Simulation summary

Mg6Ir2Rh in P-3m1
functional: DFT (r2SCAN)
ρ(300 K): 9.6 μΩ cm

Ca5Sb2OTe in P4/mmm
functional: DFT (r2SCAN)
calculated electronic band gap: 1.25 eV

CsZnBiF6 in P312, -0.5% biaxial strain in the (10-10) plane
functional: r2SCANh
calculated electronic band gap: 5.76 eV

ScZn3InO6 in R3m, at 2 GPa
functional: GW (G0W0 from r2SCAN)
calculated lowest direct band-gap energy E_dir: 3.126 eV

tetragonal SrCuO2, +1.2% uniaxial strain along [110]
functional: DFT (r2SCAN)
unit-cell edge length a: 3.924 Å
unit-cell parameter c: 3.441 Å
D_calc: 5.743 g/cc
mean nearest-neighbour distance: 2.124 Å
shortest O–neighbor distance in the first coordination shell: 1.962 Å
maximum distance from O to its first-shell neighbors: 1.962 Å
measured: unstrained SrCuO2 (Cmcm): density 5.32 g/cm³ (single crystal, X-ray density); unstrained SrCuO2 (P4/mmm): a = 3.926, c = 3.432 Å (powder)

BaRuAsO6 in P312
functional: hybrid DFT (HSE06)
remark: not the ground state
formation energy: -1.65 eV atom⁻¹

CsAlS2 in Ama2
functional: DFT (r2SCAN)
min. optical phonon freq. at Γ (imag. as negative): 28.70 cm-1
orientationally averaged electronic relative permittivity ε_r,∞: 2.995
long-wavelength refractive index n_∞ averaged over polarisation directions: 1.731

Cd2SnS3 in P-3m1
functional: PET-OMAD-S (machine-learned potential)
formation energy: -0.51 eV atom⁻¹